With DFT (PBEsol), we obtain for manganese chromite in I41md a calculated max. energy gap near EF of 1.082 eV and a calculated occupied-unoccupied gap of 1.082 eV. When MnCr2O4 (Fd-3m) is measured, the band gap is 2.5 eV (single crystal, 10 K, optical conductivity onset from reflectivity). With optB88-vdW, we obtain for a (100) slab of O'3-sodium nickel oxide (10.1 Å thick) (remark: doubtful: it includes the strain energy of another functional's geometry) a surface formation energy of 1.26 J/m². Calculations on a (100) slab of orthorhombic magnesium silicon nitride (8.0 Å thick) with PW91 yield an ionization energy of 4.82 eV. Calculations on neutral antisite Te on the Se sublattice (Te_Se) (next to 3 Cd and 1 Zn) in Cd3ZnSe2Te2 in P3m1 (relative to the pure elements, supercell of 32 atoms) with optB86b-vdW (remark: doubtful: it includes the strain energy of another functional's geometry) yield a ΔEf of 0.52 eV. With DFT (PBEsol), we obtain for a (100) slab of CoNiAl2 in P21 (4.6 Å thick) a surface formation energy of 2.08 J/m². Calculations on In2Ga3AlSb5As in Cm with DFT (PBEsol) yield an E_form of -0.10 eV atom⁻¹. With DFT (r2SCAN), we obtain for a neutral Te vacancy (site 3 of 3) in SnGe2Te3 in Cm (24-atom cell, from the pure elements) (remark: doubtful: it includes the strain energy of another functional's geometry) a ΔEf of 2.39 eV. Calculations on a (11-20) slab of Ca4Sb2Se in P-6m2 (9.9 Å thick) with DFT (PBE) yield an ionization energy of 1.42 eV. Calculations on a (11-20) slab of B3PAsSb in P3m1 (6.8 Å thick) with DFT (r2SCAN) (remark: doubtful: it includes the strain energy of another functional's geometry) yield a surface formation energy of 1.28 J/m². With r2SCAN+rVV10, we obtain for a Ge-on-Sc substitution (Ge_Sc) (3-fold site) in a sheet of Sc2SeTe2 (x_Ge = 25%) a workfunction of 5.73 eV. With DFT (PBE), we obtain for Pt2Pd4GeSi2 in Amm2 a bulk modulus K of 160 GPa. With hybrid DFT (HSE06), we obtain for Cs2MnHF5 in I4mm a magnetization M of 0.33 μ_B/atom. With rVV10, we obtain for the (11-20) surface of PbSnSSe in R3m (12.6 Å film) an E_vac − E_CBM of 3.64 eV. Calculations on a neutral Si vacancy defect (Vac_Si) in silica in P3121 (periodic cell with 27 atoms) with DFT-LDA (remark: doubtful: the moment doesn't fit the electron count, so bands are partly filled on this k-mesh) yield a total magnetization of the cell of 3.065 μ_B and a largest on-site spin moment of 0.791 μ_B. With HSE06@PBE, we obtain for a neutral Cl vacancy defect (Vac_Cl) in NbS2Cl2 in C2/m (periodic cell with 30 atoms) a calculated occupied-unoccupied gap of 1.200 eV, a total magnetization of the cell of 1 μ_B and a largest on-site spin moment of 0.488 μ_B. Calculations on a film, in (11-20) orientation, of lithium thioindate (thickness t ≈ 8 Å (ordered-cell indices), Te substitution at the outermost S sites) with PBE+D4 yield a calculated VBM–CBM gap of 1.76 eV.